Simulation summary

Within LAK, Mn3NiCu2Al6 intermetallic [P2/m] (under 4.5 GPa pressure) is found to have a net magnetization of 0.78 μB/atom. GeMn2O6Pb [P4mm] was studied in DFT (PBEsol), where its net magnetization equals 0.60 μB/atom. the neodymium iron sulfide NdFeS3 [Pm-3m] was studied in DFT (PBEsol), where its net magnetization equals 1.19 μB/atom. CeC3O6H3 [R3m] (+1% biaxial strain parallel to (0001)) was studied in DFT (PBEsol), where its net magnetization equals 0.08 μB/atom. Within DFT (PBE), Cr3Fe3Sn2 intermetallic [P-6m2] (ε_[0001] = -2%, uniaxial) is found to have a net magnetization of 0.89 μB/atom. Within WC, L10 FePt is found to have a net magnetization of 1.62 μB/atom. Measurements on FePt (P4/mmm) find a net moment of 1.7 μB/atom. Within PBE+U, the potassium titanium chromium oxide K6TiCrO7 [Pc] is found to have a net magnetization of 0.13 μB/atom. the sodium iron selenide NaFeSe2 [C2221] was studied in DFT-LDA, where its net magnetization equals 0.00 μB/atom. Within AM05, the cadmium manganese selenide CdMnSe2 [Pm] is found to have a net magnetization of 0.00 μB/atom. AsMnPW [P3m1] was studied in DFT (PBEsol) (remark: not the ground state), where its net magnetization equals 0.46 μB/atom. Within DFT (PBE), CdMnO2 [R-3m] (at 10 GPa) is found to have a net magnetization of 1.24 μB/atom. MnFeCo2Ni4 intermetallic [Pmm2] (+2.25% biaxial strain parallel to (001)) was studied in DFT (PBEsol), where its net magnetization equals 1.35 μB/atom. Within PBE+U, the rubidium silver cobalt oxide Rb2Ag4Co2O5 [P21/c] is found to have a net magnetization of 0.00 μB/atom. FI2LiV [C2/m] (in the VCuI2F lattice) was studied in DFT (PBEsol), where its net magnetization equals 0.00 μB/atom. the manganese zinc oxide MnZnO2 [P3m1] (AFM, alternating (10-11) planes) was studied in PBE+U, where its net magnetization equals 0.00 μB/atom. IrCo2Ni intermetallic [P-6m2] was studied in WC, where its net magnetization equals 1.19 μB/atom. the cobalt nickel fluoride CoNiF4 [Cmmm] was studied in HSE06 hybrid DFT, where its net magnetization equals 0.17 μB/atom. Within DFT (PBE), the titanium tantalum oxide Ti3TaO8 [P2/m] (in the Ti3VO8 lattice) is found to have a net magnetization of 0.03 μB/atom. Ba2CrMnO6 [P-3m1] was studied in PW91, where its net magnetization equals 0.36 μB/atom. the vanadium molybdenum selenide VMoSe4 [P-6m2] was studied in DFT-LDA, where its net magnetization equals 0.10 μB/atom. InVCSn [P3m1] (at 0.5 GPa) was studied in DFT (PBE), where its net magnetization equals 0.16 μB/atom. ZnNi2O4 [Fd-3m] (spins ferromagnetic) was studied in DFT (PBE), where its net magnetization equals 0.29 μB/atom. CoCu2 intermetallic [I4/mmm] (+2% biaxial strain parallel to (110)) was studied in DFT (PBE), where its net magnetization equals 0.55 μB/atom. the tungsten manganese boride W3Mn3B4 [Amm2] (ε_[001] = +1%, uniaxial) was studied in optB86b-vdW, where its net magnetization equals 0.48 μB/atom. FeO7Sr3Te [I4mm] was studied in DFT (PBE), where its net magnetization equals 0.38 μB/atom. GdHgTl intermetallic [P63/mmc] was studied in r2SCAN meta-GGA, where its net magnetization equals 2.56 μB/atom. Within DFT (PBE), Ti2Cr2AlN3 [P63mc] (-4.5% biaxial strain in the (0001) plane) (remark: doubtful: a reported test of magnetic order or of stability may not show what is said of it) is found to have a net magnetization of 0.44 μB/atom. Within DFT (PBEsol), Co3Fe intermetallic [Pm-3m] is found to have a net magnetization of 1.82 μB/atom. Na5NiO2S [P4/mmm] (+2% biaxial strain parallel to (100)) was studied in DFT (PBEsol), where its net magnetization equals 0.11 μB/atom. W7Fe6B8 [P2/m] was studied in DFT (PBE), where its net magnetization equals 0.00 μB/atom. Within DFT (PBE), ScTaMnCo intermetallic [P4mm] is found to have a net magnetization of 0.05 μB/atom. Co2ZrPt2 intermetallic [I4/mmm] was studied in DFT (PBE), where its net magnetization equals 0.63 μB/atom.